{"formula": "CaRhO6Br", "sg": "P312", "xc": "MS2", "volume [Å³ per atom]": 12}
{"formula": "NbNaF3", "sg": "No. 74", "xc": "r2SCAN", "remark": "doubtful: the cells may be in different spin or electronic states, so their differences needn't come from the stated change", "volume [Å³ per atom]": 13}
{"formula": "La2BaO4", "sg": "No. 63", "xc": "PET-MAD-S 1.6 (machine-learned potential)", "volume [Å³ per atom]": 18}
{"formula": "Ni6TaAs", "sg": "No. 123", "xc": "r2SCAN", "volume [Å³ per atom]": 12}
{"formula": "Au4HfSc", "sg": "No. 12", "xc": "r2SCAN", "volume [Å³ per atom]": 18}
{"formula": "BiAgPdBaSb", "sg": "No. 28", "xc": "PET-OMat-S (machine-learned potential)", "volume [Å³ per atom]": 27}
{"formula": "CuKH3", "sg": "No. 139", "xc": "r2SCAN", "volume [Å³ per atom]": 12}
{"formula": "AlIr3", "sg": "No. 140", "case": "(001) in-plane biaxial strain of -1%", "xc": "r2SCAN", "volume [Å³ per atom]": 14}
{"formula": "C6H4F8N2O6", "sg": "No. 2", "case": "(100) in-plane biaxial strain of -0.8%", "xc": "r2SCAN+rVV10", "volume [Å³ per atom]": 10, "expt.": "unstrained C6H4F8N2O6 (P-1): volume = 11.69 Å³/atom (293 K, diffraction)"}
{"formula": "Ag6Ti2HfMg3", "sg": "No. 65", "case": "uniaxial strain ε = +2% along [100]", "xc": "PBEsol", "volume [Å³ per atom]": 18}
{"formula": "ordered GaTe0.5Se0.5", "sg": "No. 46", "case": "(001) in-plane biaxial strain of +1.5%", "xc": "rMS-RPBEl", "volume [Å³ per atom]": 27}
{"formula": "Ti2CrCN2", "sg": "Fmm2", "case": "at 4 GPa", "xc": "r2SCAN", "volume [Å³ per atom]": 9}
{"formula": "AuSb4", "sg": "No. 88", "xc": "r2SCAN", "volume [Å³ per atom]": 29}
{"formula": "CaZrNb2O8", "sg": "I-4m2", "xc": "HSE06", "volume [Å³ per atom]": 14}
{"formula": "ordered Hg0.6Zn0.4S", "sg": "No. 160", "xc": "GAM", "volume [Å³ per atom]": 25}
{"formula": "GaAl5Ag9", "sg": "No. 146", "xc": "PET-OMAD-S (machine-learned potential)", "volume [Å³ per atom]": 18}